Compound & Space group & System & Method & Volume [Å³/atom] & measured \\
\hline
Ti₃IrRhIn₃ & P-6, #174 & - & r2SCAN & 17.6 & - \\
Au₂InSn₃ & P-4m2, #115 & - & optB88-vdW & 25.8 & - \\
YPd & Cmcm & -1.2% uniaxial strain along [010] & HSE06 & 22.4 & - \\
MgAg₂SiTe₄ & I-4, #82 & - & PBEsol & 30.3 & - \\
CaPt₃Al₂ & P6/mmm, #191 & - & r2SCAN & 17.6 & - \\
Ta₅Ag & P2/m, #10 & - & BEEF-vdW & 18.2 & - \\
Be₂Ge₂P₃Sb & C2, #5 & - & SCAN+rVV10 & 19.0 & - \\
SrMgGa₂ & Fm-3m, #225 & - & mBEEF & 24.4 & - \\
ZrSi5N8 & F-43m & - & PET-OMat-S (machine-learned potential) & 9.4 & - \\
cassiterite (SnO₂) & - & - & r2SCAN & 12.1 & volume = 11.92 Å³/atom (diffraction) \\
Cu₂CdSiO₄ & C2/m, #12 & - & SevenNet-l3i5 (machine-learned potential) & 12.1 & - \\
HfV₂C₂ & R-3m, #166 & - & AM05 & 11.4 & - \\